Computed values

Experiment gives B4C (R-3m) a = 5.6, c = 12.12 Å. Calculations on rhombohedral B4C with DFT-r2SCAN yield a cell parameter a of 5.632 Å and a unit-cell parameter c of 12.076 Å.

When UAl3 (Pm-3m) is measured, a = 4.26 Å (L12). With DFT-PBEsol, we obtain for AuCu3-type UAl3 a cell parameter a of 4.223 Å.

As measured, TlMnCl3 (Pm-3m) has a = 5.004 Å (G0, cubic perovskite, 300 K). Calculations on cubic perovskite TlMnCl3 with DFT-HSE06 yield a cell parameter a of 5.052 Å.

In the lab, HgF (I4/mmm) shows a = 3.66, c = 10.9 Å (calomel type (D3_1)). Calculations on HgF (I4/mmm) with optB86b-vdW yield a cell parameter a of 3.704 Å and a unit-cell parameter c of 10.973 Å.

As measured, V3Ge (Pm-3n) has a = 4.769 Å (beta-W type (A15), X-ray diffraction). Calculations on A15 V3Ge (Pm-3n) with LAK yield a cell parameter a of 4.860 Å.

Experimentally, Eu2ZnGe2OS6 (P-421m) has a = 9.397, c = 6.159 Å (powder XRD). With rev-vdW-DF2, we obtain for Eu2ZnGe2OS6 (P-42_1m) a cell parameter a of 9.343 Å and a unit-cell parameter c of 6.107 Å.

Experimentally, ZnCr2Se4 (Fd-3m) has a = 10.494 Å (spinel). Calculations on ZnCr2Se4 (Fd-3m) with HSEsol yield a cell parameter a of 10.434 Å.

When PtGe (Pnma) is measured, a = 5.719, b = 3.697, c = 6.084 Å (diffraction, on the paper's own axes). With DFT-HSE06, we obtain for MnP-type PtGe (Pnma) a cell parameter a of 5.793 Å, a b-axis length of 3.668 Å and a unit-cell parameter c of 6.124 Å.

Experimentally, CoSe2 (Pa-3) has a = 5.86 Å (cP12). Calculations on cubic CoSe2 with LAK yield a cell parameter a of 6.263 Å.

Experiment gives LaCuO2 (R-3m) a = 3.83, c = 17.1 Å (diffraction). Calculations on delafossite LaCuO2 (R-3m) with AM05 yield a cell parameter a of 3.827 Å and a unit-cell parameter c of 16.825 Å.

Experimentally, Sr2InNbO6 (P21/c) has a = 5.735, b = 5.742 Å (neutron powder diffraction, on the paper's own axes). With DFT-PBE, we obtain for Sr2InNbO6 (P21/c) a cell parameter a of 5.772 Å, a b-axis length of 5.830 Å, a unit-cell parameter c of 10.023 Å and a lattice angle β of 125.26 deg.

Experimentally, InBr3 (C2/m) has a = 6.646, b = 11.641, c = 6.633 Å (diffraction, on the paper's own axes). Calculations on InBr3 (C2/m) with rev-vdW-DF2 yield a cell parameter a of 6.770 Å, a b-axis length of 11.719 Å, a unit-cell parameter c of 6.705 Å and a lattice angle β of 109.16 deg.